compound; symmetry; case; experimental value; functional; result
GaAlNP; P3m1; O substituting for N (next to 4 Ga), under +0.8% of biaxial strain in the (0001) plane, 12.5% O; -; PBE; "unit-cell parameter a 3.548 angstrom; unit cell dimension c 11.65 angstrom; mean distance between the dopant and its 4 nearest neighbours 2.165 angstrom; per-atom volume change ΔV/V0 -0.099 %"
orthorhombic Sr2Ca2SiGe; Pmn2_1, #31; -; -; PBEsol; "unit-cell parameter a 4.901 angstrom; cell parameter along the b axis 8.007 angstrom; unit cell dimension c 9.045 angstrom; crystallographic density Dx 3.332 g cm⁻³; nearest-neighbor distance averaged over all atoms 3.094 angstrom; minimum interatomic distance 3.015 angstrom"
tetragonal intermetallic Ni3Cu; I4/mmm, #139; -; -; PBE; "unit-cell parameter a 3.548 angstrom; unit cell dimension c 7.069 angstrom; crystallographic density Dx 8.942 g cm⁻³; nearest-neighbor distance averaged over all atoms 2.504 angstrom; minimum interatomic distance 2.504 angstrom"
trigonal ordered In0.5Ga0.5As; P3m1, #156; -; -; r2SCAN; "unit-cell parameter a 4.150 angstrom; unit cell dimension c 20.60 angstrom"
α-GeTe; R3m; -; a = 4.16, c = 10.677 Å (powder XRD), density 6.2 g/cm³ (rhombohedral, low-temperature, experimental density); r2SCAN; "unit-cell parameter a 4.178 angstrom; unit cell dimension c 10.97 angstrom; crystallographic density Dx 6.015 g cm⁻³; nearest-neighbor distance averaged over all atoms 2.811 angstrom; minimum interatomic distance 2.811 angstrom"
tetragonal barium calcium zirconium oxide (BaCaZr2O6); I-42m, #121; -; -; r2SCAN; "unit-cell parameter a 5.773 angstrom; unit cell dimension c 8.393 angstrom; crystallographic density Dx 5.412 g cm⁻³; nearest-neighbor distance averaged over all atoms 2.205 angstrom; average distance from Zr to its 6 nearest neighbors 2.102 angstrom"
WP2; C2/m; -; a = 8.49, b = 3.162, c = 7.456 Å (alpha, monoclinic OsGe2-type, single crystal, single-crystal X-ray diffraction, on the paper's own axes), density 9.3 g/cm³ (α); PBEsol; "unit-cell parameter a 8.455 angstrom; cell parameter along the b axis 3.147 angstrom; unit cell dimension c 7.450 angstrom; crystallographic density Dx 9.437 g cm⁻³; nearest-neighbor distance averaged over all atoms 2.377 angstrom; conventional-cell β 119.2 °"
rhombohedral lanthanum nickel silicide (LaNi2Si); R-3m, #166; -; a = 4.026, c = 15.066 Å (293 K, diffraction); PBEsol; "unit-cell parameter a 3.973 angstrom; unit cell dimension c 14.87 angstrom; crystallographic density Dx 6.966 g cm⁻³; nearest-neighbor distance averaged over all atoms 2.494 angstrom; minimum interatomic distance 2.342 angstrom"
rhombohedral B3N2P; R32, #155; substitutional O impurity at the N site (O_N) (site 2 of 2), 1 of 12 replaced; -; PBE+D3(BJ); "unit-cell parameter a 4.416 angstrom; unit cell dimension c 26.39 angstrom; mean distance between the dopant and its 3 nearest neighbours 1.474 angstrom; per-atom volume change ΔV/V0 -0.396 %"
KI; Fm-3m; -; a = 7.066 Å (starting material, X-ray diffraction); PBEsol; unit-cell parameter a 6.984 angstrom
orthorhombic Ge2As2O; Cmc2_1, #36; -; -; PBE; "unit-cell parameter a 10.73 angstrom; cell parameter along the b axis 6.697 angstrom; unit cell dimension c 6.353 angstrom; crystallographic density Dx 4.524 g cm⁻³; nearest-neighbor distance averaged over all atoms 2.093 angstrom; average Ge nearest-neighbor distance 1.835 angstrom"
rhombohedral lithium tantalum niobium oxide (Li2TaNbO6); R3, #146; -; -; PBE; "unit-cell parameter a 5.250 angstrom; unit cell dimension c 14.45 angstrom"